Compound  Space group  System  Functional  Computed band gap [eV]  expt.
MgSiN2  P3m1  -  GW (G0W0 from PBE)  3.15  MgSiN2 (wurtzite-type superstructure, orthorhombic, Pna21): band gap 5.6 eV (powder, X-ray absorption and emission spectroscopy)
MgScSe2I  I-4m2  +1.5% shear strain between [001] and [100]  GLLB-SC  3.70  -
ordered Cd0.25Zn0.75S  Pm  -2.4% biaxial strain in the (100) plane  PBE0  3.42  Cd0.25Zn0.75S (alloy, P63mc): band gap 3.2 eV (film, optical absorption)
2H-WSe2  P63/mmc  at 4 GPa  r2SCAN  0.88  WSe2 (P63/mmc) at ambient pressure: band gap 1.22 eV (indirect)